Computed values

compound & space group & system & functional & remark & result & experimental value \\
\hline
wurtzite zinc oxide & P63mc, no. 186 & H-Si pair (H_i–Si_Zn) & r2SCAN meta-GGA & - & (+3/+1) transition level above the valence band 1.32 eV & - \\
SiC & P3m1 & P on Si's site, site 1b at 1/3 2/3 0.6 & r2SCAN with HSE06 band edges & - & (+1/0) donor level below the conduction band 0.05 eV & SiC (6H, P63mc): defect level below the conduction band = 80 meV (for P, donor, hexagonal Si site) \\
calcium-ferrite-type CaCo2O4 & - & Ca self-interstitial & r2SCAN with HSE06 band edges & further charges may be stable & unpaired-electron count n_unp at a net charge of +2 0.00; unpaired-electron count n_unp at a net charge of +1 1; unpaired-electron count n_unp at a net charge of 0 0.00 & - \\
CsAsSe2 & Pbca, no. 61 & Cs self-interstitial & r2SCAN+rVV10 with HSE06 band edges & further charges may be stable & zero-phonon line for hole capture in charge state 0 1.13 eV; relaxation energy E_rel (hole capture, initial charge 0) 0.58 eV; vertical emission energy for radiative hole capture by the 0 state 0.55 eV; emission FWHM at room temperature for hole capture in charge state 0 0.41 eV & - \\
Sc2Cu2Zn3 & C2/m & (010) surface, ending in Sc2Cu2Zn3 over Sc2Cu2Zn3 & r2SCAN meta-GGA & - & surface energy σ 1.60 J/m^2 & - \\
magnesium orthovanadate & R-3m, no. 166 & interstitial H atom & DD-RSH-CAM & - & (+1/0) donor level above the valence band 3.00 eV; (+1/0) donor level below the conduction band 3.92 eV & - \\
YbPdSn & P-62m & (11-21) surface, ending in Pd0.5Sn (out of PdSn) over Yb & r2SCAN meta-GGA & - & work function Φ 3.98 eV & - \\
Mo0.625W0.375O3 & P21/c & random alloy & r2SCAN meta-GGA & - & ΔE_mix 3.5 meV atom⁻¹; regular solution parameter Ω 0.060 eV per shared site; theoretical density 5.49 g/cm^3; relative volume deviation from Vegard's law -0.2 % & - \\
Zn4B6O13 & I-43m, no. 217 & Er substitutional on Zn, in the growth that favours it most & r2SCAN with HSE06 band edges & further charges may be stable & defect formation energy at mid-gap 0.75 eV & - \\
YAM & P21/c, no. 14 & - & r2SCAN meta-GGA & - & cell volume per atom 13.5 Å³ per atom & volume = 13.60 Å³/atom (293 K, diffraction) \\
SrMnO3 & C2221 & (001) surface, ending in SrO over O and Mn, from the bulk band edges & r2SCAN+U & - & electron affinity (EA) 2.21 eV & - \\
AgIn2PSe2 & I-4m2, no. 119 & Sn substitutional on In & HSE06 hybrid DFT & - & (+1/0) donor level above the valence band 0.85 eV; (+1/0) donor level below the conduction band 0.01 eV & - \\
Ag2BeSiS4 & I-4, no. 82 & antisite Si on the S sublattice & r2SCAN with HSE06 band edges & further charges may be stable & zero-phonon line for hole capture in charge state -1 1.79 eV; relaxation energy E_rel (hole capture, initial charge -1) 0.21 eV; average phonon energy for hole capture in charge state -1 47 meV; lower bound to the Huang-Rhys S factor for hole capture at a centre in charge state -1 4.5; classical activation barrier to radiationless hole capture at a centre of charge -1 2.92 eV; vertical emission energy for radiative hole capture by the -1 state 1.58 eV & - \\
Zr5AlSn2 & I4/mcm, no. 140 & (100) face, Zr-terminated, with Sn beneath & r2SCAN meta-GGA & - & surface energy σ 1.63 J/m^2 & - \\
Yb2MgS4 & Fd-3m, no. 227 & (110) face, terminated by YbS1.5 (out of YbS2), with YbMgS2 beneath, from the bulk band edges & r2SCAN meta-GGA & - & electron affinity (EA) 5.36 eV & - \\
Ti2In5 & P4/mbm & (100) surface, ending in half a plane of In over In and Ti & r2SCAN meta-GGA & - & surface energy σ 1.03 J/m^2 & - \\